{"compound": "BeAs2", "space_group": "C2/c", "system": "-0.8% (001) biaxial strain", "method": "HSE", "volume [Å³ per atom]": 18.5}
{"compound": "Ti2Rh2Co2ZnAl", "space_group": "Fmm2", "method": "SevenNet-l3i5 (machine-learned potential)", "shear modulus (Hill average) [GPa]": 38.41, "Young's modulus (Hill average) [GPa]": 107.6, "highest zone-centre vibration of the computed cell [cm⁻¹]": 308.5, "energy relative to the P-4m2 order with 100% unlike pairs [meV/atom]": 62.28, "Poisson's ratio (Hill average)": 0.401, "longitudinal speed of sound in a polycrystal [km/s]": 5.426}
{"compound": "ordered MgSe0.5Te0.5", "space_group": "Pmc21", "system": "Pm-ordered, unlike-pair fraction 67%", "method": "HSE", "volume [Å³ per atom]": 29.8}
{"compound": "Zr2AgNi3In2", "space_group": "P-4m2", "system": "-3% uniaxial deformation along [001]", "method": "r²SCAN", "density of states within about 0.2 eV of the Fermi level [states/eV per atom]": 0.636, "uniaxial stress, positive in tension [GPa]": -2.182}
{"compound": "FeMoB2", "space_group": "Amm2", "method": "PBEsol+DMFT", "largest lasting moment of a d shell in the paramagnet [μB]": 1.244, "largest instantaneous moment of a d shell [μB]": 2.046, "mass enhancement of the quasiparticles": 2.817}
{"compound": "CsCuCoS2", "space_group": "I-4m2", "system": "+4.5% [001] uniaxial strain, lateral dimensions fixed", "method": "optB86b-vdW", "magnetic moment [μB per atom]": 0.54}
{"compound": "LiH4PCO3", "space_group": "P21/c", "system": "-2.4% uniaxial strain along [010]", "method": "rVV10", "electron effective mass [electron masses]": 0.58}
{"compound": "Ir2AgZn5", "space_group": "I4/mmm", "method": "GGA-PBEsol", "formation energy [eV per atom]": -0.13}
{"compound": "HfNiSi2", "space_group": "Pmn21", "method": "optB86b-vdW", "density of states within about 0.2 eV of the Fermi level [states/eV per atom]": 0.279}
{"compound": "Pt5NiPdSi2", "space_group": "I-4m2", "method": "BEEF-vdW", "volume [Å³ per atom]": 16.5}
{"compound": "Rb2NaCoH6", "space_group": "P-3m1", "system": "strained +3.6% in shear between [0001] and [1-100]", "method": "PET-MAD-S 1.6 (machine-learned potential)", "energy relative to the unstrained cell [meV/atom]": 0.301, "shear stress [GPa]": 0.191}
{"compound": "Co3Pt4Cu5", "space_group": "P3m1", "method": "HSE", "density of states within about 0.4 eV of the Fermi level [states/eV per atom]": 0.385, "spin polarisation near the Fermi level [%]": -16.44, "largest spin moment on one atom [μB]": 2.251}
{"compound": "Mg4Sn3GeAs8", "space_group": "P1", "system": "+1% uniaxial strain along [001]", "method": "HSE", "longest distance from Ge to its first shell of neighbours [Å]": 2.450, "mean transverse strain [%]": -0.292}
{"compound": "W6PtRh", "space_group": "P4/mmm", "system": "+2% uniaxial deformation along [001]", "method": "r²SCAN", "lattice constant a [Å]": 3.931, "lattice constant c [Å]": 8.080, "density [g/cm³]": 18.64, "mean distance to the nearest neighbour [Å]": 2.779, "shortest distance from W to its first shell of neighbours [Å]": 2.779, "longest distance from W to its first shell of neighbours [Å]": 2.826}
{"compound": "Sr4Hf3O10", "space_group": "I4/mmm", "system": "+1% (110) biaxial strain, out-of-plane dimension fixed", "method": "GGA-PBEsol", "electron effective mass [electron masses]": 0.49}
{"compound": "CsCl-type IrAl", "system": "-0.75% (111) biaxial strain", "method": "LDA", "volume [Å³ per atom]": 13.0}
{"compound": "Na2BePbP2", "space_group": "P3m1", "method": "SevenNet-l3i5 (machine-learned potential)", "lowest optical phonon at the zone centre (negative if imaginary) [cm⁻¹]": 45.82}
{"compound": "Mg2Cd3ZnS6", "space_group": "P2/m", "system": "-3% uniaxial deformation along [001]", "method": "GGA-PBEsol", "energy relative to the unstrained cell [meV/atom]": 5.560, "uniaxial stress, positive in tension [GPa]": -3.075}
{"compound": "B7P2AsSb4", "space_group": "R3m", "method": "r²SCAN", "electron effective mass [electron masses]": 0.40}
{"compound": "half-Heusler TiPtGe", "space_group": "F-43m", "system": "-0.75% uniaxial deformation along [110]", "method": "DD-RSH-CAM", "calculated smallest direct gap [eV]": 2.416}
{"compound": "CoPt3Cu4", "space_group": "C2/m", "method": "HSEsol", "calculated band gap [eV]": 0.00}
{"compound": "LaHgSbS", "space_group": "R-3m", "method": "MACE-MPA-0 (machine-learned potential)", "formation energy [eV per atom]": -1.05}
{"compound": "CO2", "space_group": "Pa-3", "method": "r2SCAN+D4", "volume [Å³ per atom]": 13.4, "measured": "volume = 14.82 Å³/atom (150 K, diffraction)"}
{"compound": "Cr4Mg2CAs", "space_group": "P-3m1", "method": "r²SCAN", "remark": "doubtful", "formation energy [eV per atom]": 0.23}